Compound & Space group & System & measured & Functional & Result \\
\hline
calcium zirconate (CaZrO₃) & R-3 & - & CaZrO3 (Pm-3m): volume 12.99 Å³/atom (diffraction) & HSE06 hybrid DFT & V/N 14 Å^3/atom \\
Au₅Ag & P-6m2 & - & - & r²SCAN+rVV10 & DOS within ~0.2 eV of EF 0.275 states/eV per atom \\
YLu₂F₃Br₆ & C2/m & +0.5% [001] uniaxial strain & - & PET-OMAD-S+D3(BJ) (machine-learned potential) & V/N 26 Å^3/atom \\
InGa₂Zn & P4/mmm & - & - & DFT (PBEsol) & V/N 19 Å^3/atom \\
CdHg₃STe₃ & Amm2 & - & - & HSE06 hybrid DFT & calculated bandgap energy 0.2 eV \\
Zr2CO & R-3m & at 6 GPa & - & DFT (PBEsol) & V/N 12 Å^3/atom \\
CaIn₂Sn₂ & P-3m1 & - & - & r2SCAN meta-GGA & calculated density 5.654 g/cm3; mean nearest-neighbour (NN) spacing 2.975 Å; length of lattice vector a 4.726 Å; unit cell dimension c 7.699 Å; average distance from the Sn site to its 7 nearest neighbors 3.088 Å \\
BaSnO₂ & Pmmn & at the lattice parameters of SrSnO₂ & - & r²SCAN+D3(BJ) & calculated lowest direct band-gap energy E_dir 1.473 eV \\